formula; space group; functional; V/N [Å3/atom]; observed
Cd4OSe3; P-43m; HSE06; 25.2; -
SrAg3F6; P21/c; r2SCAN; 15.9; -
Na3Nb4O12; P1; r2SCAN; 12.6; -
Y2CoSi2; C2/m; PBEsol; 18.2; -
Pd4As; P-421c; r2SCAN; 15.5; -
Co2As2O5; P-1; r2SCAN+U; 13.5; -
VFeCo4Ga2; P4/mmm; r2SCAN; 11.7; -
HfCuSiAs; P4/nmm; r2SCAN; 15.9; -
LiMg6; R-3; r2SCAN; 21.9; -
La5IrSe4; I4/mmm; optB86b-vdW; 27.7; -
Fe5Al6; I4/mmm; r2SCAN; 12.9; -
ScHf; P-6m2; r2SCAN; 23.1; -
LaPt6B2; P6/mmm; r2SCAN; 16.9; -
ordered Ga0.5Al0.5N; P3m1; r2SCAN; 10.9; -
SrZnBi2; I4/mmm; r2SCAN; 30.0; -
AgIrF7; Pnma; r2SCAN0; 15.5; volume = 15.35 Å³/atom (diffraction)